{"compound": "AlB4N5", "space_group": "R3m, No. 160", "system": "at 20 GPa", "method": "r2SCANh", "calculated band gap [eV]": 4.06}
{"compound": "scheelite-type SrMoO4", "space_group": "I41/a, No. 88", "system": "+4.5% biaxial strain in the (100) plane, other dimensions held", "method": "DD-RSH-CAM", "calculated band gap [eV]": 7.22}
{"compound": "TaPt2", "space_group": "Cmcm, No. 63", "system": "-0.75% uniaxial strain along [100]", "method": "PBEsol", "lowest optical phonon at the zone centre (negative if imaginary) [cm⁻¹]": -43.15}
{"compound": "Ba2CuZnGe2", "space_group": "P-6m2, No. 187", "method": "r2SCAN", "formation energy [eV/atom]": -0.50}
{"compound": "Sr2CaSnTe3Se", "space_group": "Pm, No. 6", "method": "PBEsol", "hole mass (harmonic mean over directions) [m_e]": 0.719, "shear modulus (Hill average) [GPa]": 23.39, "Young's modulus (Hill average) [GPa]": 58.83, "highest zone-centre vibration of the computed cell [cm⁻¹]": 186.8, "energy of mixing from Sr2CaSnTe4 and Sr2CaSnSe4 in the P2/m structure [meV/atom]": 11.82, "Poisson's ratio (Hill average)": 0.258}
{"compound": "TaNbNi4Al6", "space_group": "I4/mmm, No. 139", "method": "PET-OMat-S (machine-learned potential)", "lowest optical phonon at the zone centre (negative if imaginary) [cm⁻¹]": 109.8}
{"compound": "CaInAlCl4F2", "space_group": "C2, No. 5", "method": "optPBE-vdW", "formation energy [eV/atom]": -2.42}
{"compound": "Mg7BeSe8", "space_group": "P3m1", "method": "PBEsol", "static dielectric constant": 7.6}
{"compound": "Nb10MnRe", "space_group": "I4/mmm, No. 139", "method": "MACE-MPA-0 (machine-learned potential)", "bulk modulus [GPa]": 200}
{"compound": "V2B3", "space_group": "Cmcm", "system": "+2% biaxial strain in the (001) plane, other dimensions held", "method": "MACE-MPA-0 (machine-learned potential)", "lowest optical phonon at the zone centre (negative if imaginary) [cm⁻¹]": 151.5}
{"compound": "InGeS3", "space_group": "P-31m, No. 162", "method": "LDA", "hole mass (harmonic mean over directions) [m_e]": 0.736}
{"compound": "alpha-WP2", "experiment": "highest zone-centre phonon 508 cm⁻¹ (single crystal, Raman scattering)", "method": "r2SCAN", "remark": "without LO-TO splitting", "highest zone-center phonon [cm-1]": 482}
{"compound": "Ti3V3Mo2WCo3", "space_group": "Imm2", "method": "PBEsol", "calculated band gap [eV]": 0.00}
{"compound": "TaRhCoZn", "space_group": "I-4m2, No. 119", "system": "at 5 GPa", "method": "r2SCAN", "change in volume [%]": -2.053}
{"compound": "SrIn2SnO6", "space_group": "R-3, No. 148", "method": "r2SCAN", "lattice constant a [Å]": 5.532, "lattice constant c [Å]": 17.63, "density [g/cm³]": 5.671, "mean distance to the nearest neighbour [Å]": 2.145, "mean distance from In to its 6 nearest neighbours [Å]": 2.202}
{"compound": "Mg4ZnO5", "space_group": "R3m, No. 160", "method": "PBEsol", "hole mass (harmonic mean over directions) [m_e]": 1.016}
{"compound": "K3ClBr2", "space_group": "P-3m1, No. 164", "system": "at 0.5 GPa", "method": "HSE06", "calculated band gap [eV]": 5.80}
{"compound": "RuCu", "space_group": "P4/nmm, No. 129", "method": "r2SCAN", "resistivity times mean free path, ρλ (in the basal plane) [10⁻¹⁶ Ω m²]": 5.104, "resistivity times mean free path, ρλ (along c) [10⁻¹⁶ Ω m²]": 11.29}
{"compound": "Na5HBr3F", "space_group": "Cm, No. 8", "method": "HSE06", "formation energy [eV/atom]": -1.58}
{"compound": "NbFeNiSi2", "space_group": "I-4m2", "method": "LDA", "remark": "doubtful: it includes the strain energy of another functional's geometry", "formation energy [eV/atom]": -0.58}
{"compound": "ZrTiPdIn", "space_group": "P4mm", "method": "HSE06", "calculated band gap [eV]": 0.00}
{"compound": "inverse Heusler Mn2RuSn", "system": "-1.5% biaxial strain in the (111) plane, other dimensions held", "method": "BEEF-vdW", "magnetic moment [μB/atom]": 1.80}
{"compound": "Cd4ZnS3Se2", "space_group": "Imm2, No. 44", "method": "r2SCAN", "remark": "without LO-TO splitting", "highest zone-center phonon [cm-1]": 308}
{"compound": "ScAgCuSn", "space_group": "F-43m, No. 216", "method": "LDA", "calculated band gap [eV]": 0.00}